AM05 run on cubic magnesium germanide (remark: doubtful: the gap is so narrow that the bands may be crossed or inverted) finished: calculated energy band gap = 0.06 eV; vs experimental value: band gap 0.54 eV (antifluorite, 298 K)
PBE run on MoS3 (space group Pm-3m) finished: ΔHf = -0.01 eV per atom; vs experimental value: MoS3 (phase not stated): formation enthalpy -257.2 kJ/mol, or -0.66651 eV/atom (298 K)
PBEsol run on GaAlBN3 (space group P3m1), at 2.5 GPa (remark: without LO-TO splitting) finished: highest Γ-point phonon frequency = 1088 cm^-1
LDA run on silica (space group P6222) finished: mean atomic volume = 13.5 Å3/atom; vs experimental value: volume 13.23 Å³/atom (diffraction)
LAK run on La2Ge (space group P63/mmc) finished: density of electronic states g(E) within roughly 0.2 eV on either side of the Fermi level = 1.275 states/eV per atom
AM05 run on HfMoN2 (space group P-3m1) (remark: doubtful: it includes the strain energy of another functional's geometry) finished: ΔHf = -0.95 eV per atom
PET-OMat-S (machine-learned potential) run on Y2Pt2SiTe (space group R3m) finished: ΔHf = -1.07 eV per atom
PBE run on CaHgSn2 (space group P4/mmm) finished: mean atomic volume = 26.5 Å3/atom
vdW-DF-cx run on CoAgBi4 (space group P21/c) finished: density of electronic states g(E) within roughly 0.4 eV on either side of the Fermi level = 0.660 states/eV per atom
MACE-MPA-0 (machine-learned potential) run on geikielite (MgTiO3) (space group R-3) finished: mean atomic volume = 10.6 Å3/atom; vs experimental value: volume 10.25 Å³/atom (diffraction)
PET-MAD-S 1.6 (machine-learned potential) run on ordered Ge0.75Si0.25 (space group P3m1) finished: lowest q = 0 optical phonon frequency ν_opt (minus sign if imaginary) = 72.46 cm^-1
PBE+SOC run on CuAu-ordered GaP0.5As0.5, +0.5% biaxial strain in the (001) plane finished: calculated energy band gap = 0.76 eV; vs experimental value: unstrained GaP0.5As0.5 (alloy, F-43m): band gap 2.0 eV (300 K)
r2SCAN run on BiSbSeTe2, sheet, +3% uniaxial strain along a shortest lattice vector finished: calculated energy band gap = 0.81 eV
PBE+D3(BJ) run on 4H-ZnS (space group P63mc) (remark: doubtful: it includes the strain energy of another functional's geometry) finished: ΔE relative to P3m1 = 1.06 meV/atom
PBE run on HfSnSi2O8 (space group I-4m2) finished: harmonic average of the effective mass of holes over crystal directions = 2.349 m₀, Hill-averaged shear modulus GH = 94.14 GPa, Young's modulus E in the Hill approximation = 243.8 GPa, C11 = 362.4 GPa, C12 = 52.83 GPa
PBEsol0 run on ordered Sc0.5In0.5N (space group Cm) finished: calculated energy band gap = 3.09 eV
SevenNet-0 (machine-learned potential) run on aluminum antimonide (space group Pmmn) finished: mean atomic volume = 23.8 Å3/atom; vs experimental value: AlSb (F-43m): volume 28.86 Å³/atom (diffraction)
LDA run on ordered ZrBr2.5Cl1.5 (space group P1), -1.2% biaxial strain in the (010) plane finished: strain energy = 1.074 meV/atom, half-trace of the in-plane stress tensor (compression negative) = -0.528 GPa
HSE06 run on cubic silver oxide (space group Pn-3m), -0.5% biaxial strain in the (001) plane finished: calculated energy band gap = 1.23 eV; vs experimental value: unstrained Ag2O (Pn-3m): band gap 1.2 eV (300 K)
MACE-MPA-0 (machine-learned potential) run on SrAgAs (space group P63/mmc), +2.4% uniaxial strain along [1-100] finished: lowest q = 0 optical phonon frequency ν_opt (minus sign if imaginary) = 54.22 cm^-1
PBEsol run on InAlPAs (space group Pmm2) finished: lowest q = 0 optical phonon frequency ν_opt (minus sign if imaginary) = 76.85 cm^-1
PBE run on LiMg (space group P-6m2), +1.5% biaxial strain in the (10-10) plane, other dimensions held finished: density of electronic states g(E) within roughly 0.2 eV on either side of the Fermi level = 0.487 states/eV per atom, mean Fermi velocity ⟨vF⟩ = 8.289 10⁵ m/s, strain energy = 1.379 meV/atom, half-trace of the in-plane stress tensor (compression negative) = 0.785 GPa
PBEsol run on In6Se7 (space group P21/m), +0.8% biaxial strain in the (001) plane finished: calculated energy band gap = 0.00 eV; vs experimental value: unstrained In6Se7 (P21/m): band gap 0.77 eV (20 K, microtransmittance)
HSE06 run on SiGe (space group P-6m2), on the lattice of SiSn finished: calculated energy band gap = 0.00 eV; vs experimental value: Si0.5Ge0.5 (alloy, amorphous): optical gap 1.43 eV (film, hydrogenated a-Si,Ge:H, about 50 at.% Ge, magnetron sputtered, Tauc plot)
TPSS run on Ba3ZrNbSnO9 (space group Amm2) (remark: doubtful: it includes the strain energy of another functional's geometry) finished: ΔHf = -2.81 eV per atom
PBEsol run on FeNi2 (space group I4/mmm), +1.6% biaxial strain in the (001) plane finished: net magnetization = 1.26 μB per atom; vs experimental value: unstrained FeNi2 (alloy, Fm-3m): saturation moment per atom 1.444 μB (2 K, SQUID)
PBE+U run on Gd3Co6Sn5 (space group Immm) finished: mean atomic volume = 18.7 Å3/atom
PBE run on Be2InN2Cl (space group P-6m2), on the lattice of Be2YN2Cl finished: CBM effective mass = 0.24 m₀
PBE run on Zr2IrRuNi2Si4 (space group C222) finished: ΔHf = -0.82 eV per atom
SevenNet-0 (machine-learned potential) run on Y2InGaO6 (space group P-6m2), -1% biaxial strain in the (10-10) plane finished: mean atomic volume = 13.6 Å3/atom
WC+SOC run on B2 ruthenium aluminide (space group Pm-3m), +2.4% uniaxial strain along [110] finished: density of electronic states g(E) within roughly 0.2 eV on either side of the Fermi level = 0.806 states/eV per atom, mean Fermi velocity ⟨vF⟩ = 5.364 10⁵ m/s
r²SCAN+rVV10 run on LaNi2Ge2 (space group I4/mmm) finished: ΔHf = -0.72 eV per atom